Calculated properties

Sr2H2ClBr [P4mm], +6.75% shear strain between [110] and [001] by DFT (PBEsol) => energy relative to the unstrained cell 7.379 meV/atom, shear stress 1.794 GPa
titanium monoaluminide (TiAl) [P-6m2, hexagonal] by DFT (PBEsol) => lattice constant a 2.846 Å, lattice constant c 4.617 Å, density 3.838 g/cm³, mean distance to the nearest neighbour 2.833 Å, shortest distance from Ti to its first shell of neighbours 2.833 Å, longest distance from Ti to its first shell of neighbours 2.846 Å; vs experiment: TiAl (γ, tetragonal, P4/mmm): density = 3.84 g/cm³
Ba2O6TiZr [P4/mmm, tetragonal], +3% strain applied along the [001] axis by r²SCAN+rVV10 => theoretical smallest direct gap 2.627 eV
AsBa4Bi2PZn2 [Cm, monoclinic], (001) plane strained biaxially by -1.5% by PET-OMat-S+D3(BJ) (machine-learned potential) => volume 32.5 Å³/atom
FeIr2Sn [Fm-3m, cubic] by r2SCAN meta-GGA => density of states within about 0.2 eV of the Fermi level 1.078 states/eV per atom, mean Fermi velocity 2.680 10⁵ m/s, spin polarisation near the Fermi level -57.24 %, largest spin moment on one atom 3.241 μB
Li5NaP2 [P3m1, trigonal], (0001) plane strained biaxially by +2% by DFT (PBEsol) => strain normal to the (0001) plane -0.850 %
GeO4Sn [I-4m2, tetragonal] by MACE-MPA-0 (machine-learned potential) => elastic constant C44 57.33 GPa, Poisson's ratio (Hill average) 0.317, longitudinal speed of sound in a polycrystal 6.416 km/s, transverse speed of sound in a polycrystal 3.323 km/s, elastic Debye temperature 475.6 K
Mn3FeSi4 [R3], +3% shear strain between [1-100] and [0001] by DFT (PBEsol) => net moment 0.33 μB/atom
N2VZr [P4/mmm, tetragonal] by DFT-LDA (remark: doubtful) => net moment 0.00 μB/atom
B4Gd2Rh2Ru3 [Pbam, orthorhombic] by PBE+U => net moment 1.27 μB/atom
chromium tetraboride (CrB4) [Immm, orthorhombic] by DFT (PBEsol) => energy of formation -0.35 eV/atom
magnesium monoxide (MgO) [Fm-3m, cubic], +1.5% strain applied along the [111] axis by PET-MAD-S 1.6 (machine-learned potential) => energy relative to the unstrained cell 2.372 meV/atom, uniaxial stress, positive in tension 5.385 GPa
HgY [Pm-3m, cubic] by MACE-MPA-0 (machine-learned potential) => volume 25.9 Å³/atom; vs experiment: volume = 24.96 Å³/atom (diffraction)
InGaSTe [Pm], +2.4% biaxial strain in the (001) plane, other dimensions held by AM05 (remark: doubtful: the k-points may have missed a band edge, or a crossing of bands) => mean electron mass 0.34 m_e
MoS4W [P-6m2, hexagonal], under 1 GPa pressure by PBE+D3(BJ) => lowest optical phonon at the zone centre (negative if imaginary) 36.88 cm⁻¹
O8Si3Ti [C2/m, monoclinic], lattice fixed to that of GeSi3O8 by DFT (PBE) => theoretical band gap 1.79 eV
rock-salt cadmium(II) selenide, initial space group Pmmn by PBE+D3(BJ) => volume 22.7 Å³/atom; vs experiment: CdSe (P63mc): volume = 28.05 Å³/atom (diffraction)
AlInN3Sc [Cm, monoclinic] by PET-MAD-S 1.6+D3(BJ) (machine-learned potential) => volume 10.7 Å³/atom
rock-salt SrTe [Fm-3m], -2.4% uniaxial strain along [001] by HSE06 hybrid DFT => theoretical smallest direct gap 3.130 eV; vs experiment: unstrained SrTe (Fm-3m): smallest direct gap = 3.6 eV (optical spectroscopy)
AsO7SbSi [P63, hexagonal], under 10 GPa pressure by rev-vdW-DF2 => hole mass (harmonic mean over directions) 1.738 m_e
AlGa2In3N6 [P31m, trigonal], -1.5% strain applied along the [0001] axis by DFT (PBEsol) => volume 13.1 Å³/atom
rubidium tribromide (RbBr3) [I4/mmm, tetragonal] by DFT (PBEsol) => energy of formation -0.79 eV/atom; vs experiment: RbBr3 (Pnma): formation enthalpy = -100 kcal/mol (298 K)
wurtzite GaSb [P63mc] by DFT-LDA (remark: without LO-TO splitting) => top optical phonon 231 cm-1; vs experiment: GaSb (zinc blende, F-43m): highest zone-centre phonon = 225.6 cm⁻¹ (Raman scattering)
LaNaO6Sn2 [I-42m, tetragonal] by SevenNet-l3i5 (machine-learned potential) => lowest optical phonon at the zone centre (negative if imaginary) -137.3 cm⁻¹
Hf3S2Se2Te2, two-dimensional (2D) nanosheet, ε_biax = +0.5% in plane by MACE-MPA-0 (machine-learned potential) => energy relative to the unstrained cell 0.406 meV/atom, mean in-plane stress, positive in tension 0.313 N/m
CoPd3Se2Te2 [P3m1, trigonal] by r²SCAN+rVV10 (remark: doubtful: it includes the strain energy of another functional's geometry) => energy of formation -0.23 eV/atom
PdScSn [F-43m, cubic] by r²SCAN+rVV10 => density of states within about 0.2 eV of the Fermi level 0.858 states/eV per atom, mean Fermi velocity 3.724 10⁵ m/s
Pb2HfNbO6 [P4/mmm], -3% uniaxial strain along [100] by SevenNet-0 (machine-learned potential) => energy relative to the unstrained cell 10.83 meV/atom, uniaxial stress, positive in tension -8.502 GPa
N5NbTi4 [C2/m, monoclinic], +1% strain applied along the [100] axis by DFT (PBE) => longest distance from Nb to its first shell of neighbours 2.196 Å, mean transverse strain -0.285 %
CO2V2, two-dimensional (2D) nanosheet by RPBE => net moment 0.31 μB/atom
AgScSe2 [R-3m, rhombohedral] by DFT-LDA (remark: doubtful: it includes the strain energy of another functional's geometry) => energy relative to the P4/mmm structure -52.78 meV/atom
Cs3GaO3 [C2/m] by HSE06@PBE => theoretical smallest direct gap 4.542 eV